Calculated properties

Formula, Symmetry, measured, Method, Result
Zn6Te4SSe, P-4m2, -, PET-OMAD-S (machine-learned potential), second-order elastic constant C44 34.04 GPa; highest zone-center phonon frequency of the computed cell 273.6 1/cm; ΔH_mix relative to Zn6S5Se (P-4m2) and Zn6Te5Se (P-4m2) 25.26 meV atom⁻¹
ordered Zr0.2Ti0.8N, R-3m, -, SevenNet-0 (machine-learned potential), second-order elastic constant C44 179.9 GPa; Poisson's ratio (Voigt–Reuss–Hill average) 0.298
LaY, P-6m2, -, SevenNet-0 (machine-learned potential), second-order elastic constant C44 5.37 GPa
LaSi2TaO8, I-4m2, -, MACE-MPA-0 (machine-learned potential), second-order elastic constant C44 54.83 GPa; Poisson's ratio (Voigt–Reuss–Hill average) 0.329; isotropic aggregate V_P 6.857 km s⁻¹; transverse wave speed c_T in a polycrystalline solid 3.458 km s⁻¹; Debye temperature Θ_D from the average sound velocity 502.8 K
ordered Hf0.2Ti0.8N, R-3m, -, GFN1-xTB (tight binding), second-order elastic constant C44 108.4 GPa; Poisson's ratio (Voigt–Reuss–Hill average) 0.291
ordered AlIn0.5Ga0.5O3, R3, -, DFT-PBEsol, second-order elastic constant C44 97.82 GPa; highest zone-center phonon frequency of the computed cell 688.2 1/cm; Poisson's ratio (Voigt–Reuss–Hill average) 0.276; isotropic aggregate V_P 7.825 km s⁻¹; transverse wave speed c_T in a polycrystalline solid 4.355 km s⁻¹; Debye temperature Θ_D from the average sound velocity 677.0 K
PbAs2O6, P-31m, -, DFT-PBE, second-order elastic constant C44 40.14 GPa; Poisson's ratio (Voigt–Reuss–Hill average) 0.291; isotropic aggregate V_P 5.416 km s⁻¹; transverse wave speed c_T in a polycrystalline solid 2.939 km s⁻¹; Debye temperature Θ_D from the average sound velocity 412.6 K
TlBiSeTe, R3m, -, SevenNet-l3i5 (machine-learned potential), second-order elastic constant C44 15.89 GPa
ordered Ta0.5Nb0.5Co2, P-3m1, -, MACE-MPA-0 (machine-learned potential), second-order elastic constant C44 55.46 GPa; Poisson's ratio (Voigt–Reuss–Hill average) 0.358
IrPtO4, P-42_1m, -, SevenNet-0 (machine-learned potential), second-order elastic constant C44 52.72 GPa
bcc Fe, -, "C44 116 GPa (bcc, 250 K), ordered moment 2.2 μB (bcc, for Fe, 0 K, neutron diffraction), Poisson's ratio 0.28 (welded), longitudinal speed of sound 6 km/s (polycrystal, Armco iron, commercial purity), transverse speed of sound 3.1 km/s (bcc, 298 K), Debye temperature 470 K (compiled low-temperature limit)", DFT (r2SCAN), second-order elastic constant C44 105.3 GPa; maximum site-projected spin moment 2.802 μB; Poisson's ratio (Voigt–Reuss–Hill average) 0.324; isotropic aggregate V_P 5.767 km s⁻¹; transverse wave speed c_T in a polycrystalline solid 2.941 km s⁻¹; Debye temperature Θ_D from the average sound velocity 430.0 K
InAlO3, R32, -, DFT-PBE, second-order elastic constant C44 75.58 GPa; Poisson's ratio (Voigt–Reuss–Hill average) 0.304; isotropic aggregate V_P 7.201 km s⁻¹; transverse wave speed c_T in a polycrystalline solid 3.823 km s⁻¹; Debye temperature Θ_D from the average sound velocity 573.5 K
ordered Mg0.5Zn0.5Sn0.75Ge0.25O3, R3, -, rigid-ion Morse (force field), second-order elastic constant C44 47.40 GPa; highest zone-center phonon frequency of the computed cell 783.7 1/cm; ΔH_mix relative to MgZnSn2O6 (R3) and MgZnGe2O6 (R3) 12.83 meV atom⁻¹; Poisson's ratio (Voigt–Reuss–Hill average) 0.312; isotropic aggregate V_P 6.395 km s⁻¹; transverse wave speed c_T in a polycrystalline solid 3.339 km s⁻¹
Cs3P2Br9, P-3m1, -, SevenNet-0 (machine-learned potential), second-order elastic constant C44 1.78 GPa; highest zone-center phonon frequency of the computed cell 321.9 1/cm; Poisson's ratio (Voigt–Reuss–Hill average) 0.291; isotropic aggregate V_P 1.480 km s⁻¹; transverse wave speed c_T in a polycrystalline solid 0.804 km s⁻¹; Debye temperature Θ_D from the average sound velocity 79.43 K
Cd2HgS2Te, P3m1, -, DFT-PBEsol, second-order elastic constant C44 12.09 GPa; Poisson's ratio (Voigt–Reuss–Hill average) 0.371; isotropic aggregate V_P 3.414 km s⁻¹; transverse wave speed c_T in a polycrystalline solid 1.544 km s⁻¹; Debye temperature Θ_D from the average sound velocity 170.7 K
FePt2Ni2, R-3m, -, EAM (force field), second-order elastic constant C44 53.13 GPa; Poisson's ratio (Voigt–Reuss–Hill average) 0.357; isotropic aggregate V_P 4.067 km s⁻¹; transverse wave speed c_T in a polycrystalline solid 1.916 km s⁻¹; Debye temperature Θ_D from the average sound velocity 274.7 K
HfTa2C3, I4/mmm, -, PET-OMAD-S (machine-learned potential), second-order elastic constant C44 119.9 GPa; Poisson's ratio (Voigt–Reuss–Hill average) 0.257
CoNi2Cu, P4mm, -, PET-OMat-S (machine-learned potential), second-order elastic constant C44 115.9 GPa; Poisson's ratio (Voigt–Reuss–Hill average) 0.310; isotropic aggregate V_P 5.668 km s⁻¹; transverse wave speed c_T in a polycrystalline solid 2.974 km s⁻¹; Debye temperature Θ_D from the average sound velocity 444.9 K
NiZnInSb, P3m1, -, SevenNet-0 (machine-learned potential), second-order elastic constant C44 13.53 GPa; Poisson's ratio (Voigt–Reuss–Hill average) 0.408; isotropic aggregate V_P 3.346 km s⁻¹; transverse wave speed c_T in a polycrystalline solid 1.317 km s⁻¹; Debye temperature Θ_D from the average sound velocity 164.7 K
KYCdN2, P-4m2, -, MACE-MPA-0 (machine-learned potential), second-order elastic constant C44 5.36 GPa; Poisson's ratio (Voigt–Reuss–Hill average) 0.307
ordered LiTa0.5Nb0.5O3, R-3, -, SevenNet-l3i5 (machine-learned potential), second-order elastic constant C44 95.81 GPa; Poisson's ratio (Voigt–Reuss–Hill average) 0.244; isotropic aggregate V_P 6.593 km s⁻¹; transverse wave speed c_T in a polycrystalline solid 3.838 km s⁻¹; Debye temperature Θ_D from the average sound velocity 569.4 K
Mn3Fe4, R-3m, -, PET-OMat-S (machine-learned potential), second-order elastic constant C44 67.28 GPa; Poisson's ratio (Voigt–Reuss–Hill average) 0.329
Sn2Ge7Si3, P3m1, -, SevenNet-l3i5 (machine-learned potential), second-order elastic constant C44 23.85 GPa; Poisson's ratio (Voigt–Reuss–Hill average) 0.302; Vickers hardness (empirical model) 3.954 GPa
ordered Ba0.5Sr0.5HfO3, I-42m, -, DFT-PBE, second-order elastic constant C44 95.28 GPa; Poisson's ratio (Voigt–Reuss–Hill average) 0.231; isotropic aggregate V_P 6.028 km s⁻¹; transverse wave speed c_T in a polycrystalline solid 3.566 km s⁻¹; Debye temperature Θ_D from the average sound velocity 483.9 K